DFT results

With rev-vdW-DF2, we obtain for monoclinic InB4P3Sb2 in Cm a power reflection coefficient at 589 nm of 36.03 %, a refractive index at 589 nm of 3.973, an extinction coefficient at 589 nm of 0.336, a refractive index at 193 nm of 1.605 and an extinction coefficient at 193 nm of 2.953. Calculations on tetragonal intermetallic WAu4 in I4/m with r²SCAN yield a power reflection coefficient at 589 nm of 51.39 % and an extinction coefficient at 589 nm of 2.899. Calculations on cubic ordered Cd0.25Hg0.75S in Pm-3m with r²SCAN yield a power reflection coefficient at 589 nm of 32.84 %, a refractive index at 589 nm of 3.633, a refractive index at 193 nm of 1.228 and an extinction coefficient at 193 nm of 1.524. With SCAN+rVV10, we obtain for Co(Ni) in tetragonal CeNi2Ge2 (cerium nickel germanide) in I4/mmm (25% Co) (remark: doubtful) a power reflection coefficient at 589 nm of 44.30 %, a refractive index at 589 nm of 2.519, an extinction coefficient at 589 nm of 2.389, a refractive index at 193 nm of 1.875 and an extinction coefficient at 193 nm of 2.350. Calculations on orthorhombic AgLiCs2Br2Cl2 in Pmm2 with N12 yield a power reflection coefficient at 589 nm of 8.567 %, a refractive index at 589 nm of 1.828, an extinction coefficient at 589 nm of 0.000, a refractive index at 193 nm of 2.451 and an extinction coefficient at 193 nm of 0.557. Calculations on OsInO4 in P21/c with GGA-PBEsol (remark: doubtful) yield a power reflection coefficient at 589 nm of 21.39 %, a refractive index at 589 nm of 2.683, an extinction coefficient at 589 nm of 0.296, a refractive index at 193 nm of 1.844 and an extinction coefficient at 193 nm of 1.069. With r²SCAN+rVV10, we obtain for Bi substituting for Pb in galena (PbS) in Fm-3m (1 in 16) a power reflection coefficient at 589 nm of 44.05 %, a refractive index at 589 nm of 4.720, an extinction coefficient at 589 nm of 1.013, a refractive index at 193 nm of 0.783 and an extinction coefficient at 193 nm of 1.684. With r²SCAN, we obtain for Nb(Te) in monoclinic LaMgNaTeO6 in P21/m (1 in 4) a power reflection coefficient at 589 nm of 9.005 %, a refractive index at 589 nm of 1.857, an extinction coefficient at 589 nm of 0.027, a refractive index at 193 nm of 1.982 and an extinction coefficient at 193 nm of 0.590. With GGA-PBEsol, we obtain for Y2AlIr3 in R-3m a power reflection coefficient at 589 nm of 53.17 %, a refractive index at 589 nm of 3.480, an extinction coefficient at 589 nm of 3.107, a refractive index at 193 nm of 1.501 and an extinction coefficient at 193 nm of 1.863. With LAK, we obtain for orthorhombic intermetallic HfAl2Ga in F222 a power reflection coefficient at 589 nm of 46.40 %, a refractive index at 589 nm of 4.330, a refractive index at 193 nm of 1.101 and an extinction coefficient at 193 nm of 2.764. With MS-B86bl, we obtain for TiNi2Al in Fm-3m a power reflection coefficient at 589 nm of 47.10 %, a refractive index at 589 nm of 3.993, an extinction coefficient at 589 nm of 2.294, a refractive index at 193 nm of 1.525 and an extinction coefficient at 193 nm of 1.899. With r²SCAN, we obtain for orthorhombic Cu2GeTe3 in Cmc21 a power reflection coefficient at 589 nm of 36.37 %, a refractive index at 589 nm of 3.237, an extinction coefficient at 589 nm of 1.548, a refractive index at 193 nm of 1.891 and an extinction coefficient at 193 nm of 2.187. Calculations on orthorhombic MgSc2SnSi (magnesium scandium tin silicide) in Pmc21 with LAK yield a power reflection coefficient at 589 nm of 52.31 %, a refractive index at 589 nm of 3.148, an extinction coefficient at 589 nm of 3.033, a refractive index at 193 nm of 1.339 and an extinction coefficient at 193 nm of 2.440. Calculations on CdHgS2 in P4/mmm with r²SCAN+rVV10 yield a power reflection coefficient at 589 nm of 29.77 %, a refractive index at 589 nm of 3.384, an extinction coefficient at 589 nm of 0.234, a refractive index at 193 nm of 1.333 and an extinction coefficient at 193 nm of 1.722. With r²SCAN, we obtain for monoclinic InGa3As3Sb in Cm a power reflection coefficient at 589 nm of 41.10 %, a refractive index at 589 nm of 4.354, a refractive index at 193 nm of 1.136 and an extinction coefficient at 193 nm of 2.571. With evGW@r²SCAN, we obtain for monoclinic GaAl2N3 (gallium aluminum nitride) in Cc a power reflection coefficient at 589 nm of 11.63 %, a refractive index at 589 nm of 2.035, an extinction coefficient at 589 nm of 0.000, a refractive index at 193 nm of 2.471 and an extinction coefficient at 193 nm of 0.177. Experimentally, GaAl2N3 (alloy, P63mc) has a refractive index of 2.176 (film, in the basal plane, prism coupling at 632.8 nm). Calculations on cubic intermetallic Ru3Pt5Al8 in Pm-3m with LAK (remark: doubtful) yield a power reflection coefficient at 589 nm of 45.56 %, a refractive index at 589 nm of 2.554 and an extinction coefficient at 589 nm of 2.477. Calculations on monoclinic SnZn2Se3S in Cm with SOGGA11 yield a power reflection coefficient at 589 nm of 22.54 %, a refractive index at 589 nm of 2.772, an extinction coefficient at 589 nm of 0.294, a refractive index at 193 nm of 2.143 and an extinction coefficient at 193 nm of 1.536. With GGA-PBEsol, we obtain for tetragonal Hf4IrAuSi4 (hafnium iridium gold silicide) in P4/m a power reflection coefficient at 589 nm of 48.58 %, a refractive index at 589 nm of 3.697, an extinction coefficient at 589 nm of 2.588, a refractive index at 193 nm of 2.139 and an extinction coefficient at 193 nm of 2.565. With r²SCAN, we obtain for ilmenite-type MgGeO3 in R-3 a power reflection coefficient at 589 nm of 8.809 %, a refractive index at 589 nm of 1.844, an extinction coefficient at 589 nm of 0.000, a refractive index at 193 nm of 2.147, an extinction coefficient at 193 nm of 0.267 and an absorption edge at α = 10 μm⁻¹ of 5.765 eV. As measured, MgGeO3 (phase not stated) has a refractive index of 1.755 (at 589 nm, middle principal value). With r²SCAN, we obtain for monoclinic intermetallic Ir10CoAu in C2/m a power reflection coefficient at 589 nm of 75.73 %, a refractive index at 589 nm of 2.940 and a refractive index at 193 nm of 0.939. With GGA-PBEsol, we obtain for Ge(As) in cubic Th3As4 (thorium arsenide) in I-43d (1 in 16) a power reflection coefficient at 589 nm of 50.42 %, a refractive index at 589 nm of 4.598, an extinction coefficient at 589 nm of 2.399, a refractive index at 193 nm of 1.541 and an extinction coefficient at 193 nm of 2.695. With r²SCAN, we obtain for cubic Sn4Cu4PtNi3Sc4 in P-43m a power reflection coefficient at 589 nm of 52.40 %, an extinction coefficient at 589 nm of 3.023, a refractive index at 193 nm of 1.471 and an extinction coefficient at 193 nm of 2.357. Calculations on NaCl-type HgS with mTASK yield a power reflection coefficient at 589 nm of 29.28 %, a refractive index at 589 nm of 3.331, a refractive index at 193 nm of 1.090 and an extinction coefficient at 193 nm of 1.516. Measurements on HgS (cinnabar) find a refractive index of 2.905 (at 589 nm, birefringent crystal). With r²SCAN, we obtain for AlB2-type YB2 in P6/mmm a power reflection coefficient at 589 nm of 33.45 %, a refractive index at 589 nm of 2.682, an extinction coefficient at 589 nm of 1.601, a refractive index at 193 nm of 2.402 and an extinction coefficient at 193 nm of 1.599. Calculations on orthorhombic Ni8Zn5HgGe2 (nickel zinc mercury germanide) in Cmmm with GGA-PBEsol yield a power reflection coefficient at 589 nm of 51.10 %, a refractive index at 589 nm of 2.154, an extinction coefficient at 589 nm of 2.769, a refractive index at 193 nm of 1.377 and an extinction coefficient at 193 nm of 2.287. With r²SCAN, we obtain for orthorhombic Mg6Ba2Si2Ge in Amm2 a power reflection coefficient at 589 nm of 49.40 %, a refractive index at 589 nm of 4.235, an extinction coefficient at 589 nm of 2.464, a refractive index at 193 nm of 0.623 and an extinction coefficient at 193 nm of 1.688. With GGA-PBEsol, we obtain for orthorhombic Mg2NbSb3 (magnesium niobium antimonide) in Cmcm a power reflection coefficient at 589 nm of 53.01 %, an extinction coefficient at 589 nm of 3.095, a refractive index at 193 nm of 0.918 and an extinction coefficient at 193 nm of 2.412. With r²SCAN, we obtain for hexagonal intermetallic HfPtAl in P-62m (remark: doubtful: the cells may differ in a second way, such as a distortion that only some of them made, so their differences needn't come from the stated change) a power reflection coefficient at 589 nm of 55.15 %, a refractive index at 589 nm of 4.333, an extinction coefficient at 589 nm of 3.194, a refractive index at 193 nm of 1.781 and an extinction coefficient at 193 nm of 2.112. With GGA-PBEsol, we obtain for I(Cl) (site 1 of 2) in tetragonal NiCs2BrCl5 in I4mm (20% I) (remark: doubtful) a power reflection coefficient at 589 nm of 14.19 %, a refractive index at 589 nm of 1.763 and an extinction coefficient at 589 nm of 0.764. With r²SCAN+rVV10, we obtain for monoclinic Hg4Cd2S3Se3 in Cm a power reflection coefficient at 589 nm of 27.34 %, a refractive index at 589 nm of 3.000, an extinction coefficient at 589 nm of 0.718, a refractive index at 193 nm of 1.797 and an extinction coefficient at 193 nm of 1.311. With GGA-PBEsol, we obtain for Te(Ag) in delafossite AlAgO2 in R-3m (25% Te) a power reflection coefficient at 589 nm of 24.48 %, a refractive index at 589 nm of 2.938, an extinction coefficient at 589 nm of 0.229, a refractive index at 193 nm of 1.492 and an extinction coefficient at 193 nm of 1.062.